First-principles data

When LaScTe2 (R-3m) is calculated with DFT (r2SCAN), the cell volume per atom is 29.6 Å^3/atom.
We ran r2SCAN+rVV10 on KB3S5 (P1) and found that its cell volume per atom is 20.1 Å^3/atom.
We ran DFT (r2SCAN) on MgBeO₂ (I4̄2d, #122) and found that its cell volume per atom is 9.0 Å^3/atom.
In experiments on TeO2 (P41212), the volume is 14.70 Å³/atom (diffraction). We ran DFT (r2SCAN) on TeO2 (Pnma) and found that its cell volume per atom is 14.9 Å^3/atom.
We ran DFT (r2SCAN) on UW4C4 (I4/m) and found that its cell volume per atom is 12.3 Å^3/atom.
When Sc₄CO₃ (Pm3̄m, #221) is calculated with DFT (r2SCAN), the cell volume per atom is 11.4 Å^3/atom.
Measurements on BaZrO3 (Pm-3m) find a volume of 14.73 Å³/atom (diffraction). When cubic BZO (Pm3̄m, #221) is calculated with HSEsol, the cell volume per atom is 14.4 Å^3/atom.
We ran DFT (r2SCAN) on dicopper trioxide (Cu₂O₃) (I4̄m2, #119) and found that its cell volume per atom is 11.0 Å^3/atom.
When Au4Sn (R-3m) is calculated with r2SCAN+rVV10, the cell volume per atom is 20.1 Å^3/atom.
When ZrNb₂C₃ (I4/mmm, #139) is calculated with DFT (r2SCAN), the cell volume per atom is 11.8 Å^3/atom.
We ran DFT (r2SCAN) on Tb₃Ge₂ReO₁₂ (I4₁/a, #88) (spin polarization neglected) and found that its cell volume per atom is 12.0 Å^3/atom.
When Sc2VMoC4 (P-6m2) is calculated with DFT (r2SCAN), the cell volume per atom is 10.9 Å^3/atom.
When NiMn₃N₄ (I4/mmm, #139) is calculated with DFT (r2SCAN), the cell volume per atom is 9.0 Å^3/atom.
In the lab, AlAs (F-43m) shows a volume of 22.67 Å³/atom (diffraction). When wurtzite aluminium arsenide (P6₃mc, #186) is calculated with DFT (r2SCAN), the cell volume per atom is 22.8 Å^3/atom.
When CrMnSi₄ (F222, #22) is calculated with DFT (r2SCAN), the cell volume per atom is 11.6 Å^3/atom.
We ran r2SCAN+rVV10 on InTaCl₃ (R3̄, #148) and found that its cell volume per atom is 25.4 Å^3/atom.